Simulation summary

Within r2SCAN+D3(BJ), BaIn2O4 (I4/mmm) is found to have a volume of 14.7 Å³ per atom. Experimentally, BaIn2O4 (P21/c) has a volume of 14.68 Å³/atom (diffraction). Within DFT (PBEsol), cubic AgPo$_2$Y (Fd$\bar{3}$m, cubic) is found to have a volume of 29.9 Å³ per atom. monoclinic Ca$_2$GaPd$_6$ (C2/m, monoclinic) was studied in HISS, where its volume equals 18.2 Å³ per atom. Within DFT-LDA, orthorhombic CoPtRhTa (Pmmm, orthorhombic) (+0.5% uniaxial strain along [001]) is found to have a volume of 13.5 Å³ per atom. Within WC, CsCu2P (I41/amd) (at 2 GPa) is found to have a volume of 27.6 Å³ per atom. Within rev-vdW-DF2, TiMo3S2Te6 (P3m1) is found to have a volume of 23.7 Å³ per atom. monoclinic CdFO$_2$Sb (P2$_1$/m, monoclinic) (+2% uniaxial strain along [010]) was studied in rev-vdW-DF2, where its volume equals 15.7 Å³ per atom. Within vdW-DF2, trigonal Hf$_3$PtS$_8$ (P$\bar{3}$m1, trigonal) is found to have a volume of 23.6 Å³ per atom. Within PET-OMat-S (machine-learned potential), monoclinic CsGe$_2$H$_6$K (Pm, monoclinic) is found to have a volume of 20.3 Å³ per atom. Within optB86b-vdW, hexagonal La2O2S (P-3m1) is found to have a volume of 19.6 Å³ per atom. Measurements on La2O2S (P-3m1) find a volume of 19.70 Å³/atom (diffraction). trigonal CsKSeTe (P3m1, trigonal) was studied in DFT (PBEsol), where its volume equals 41.9 Å³ per atom. fluorite-type Al$_2$Au (+1% uniaxial strain along [110]) was studied in DFT (PBEsol), where its volume equals 18.1 Å³ per atom. In the lab, unstrained Al2Au (Fm-3m) shows a volume of 18.00 Å³/atom (diffraction).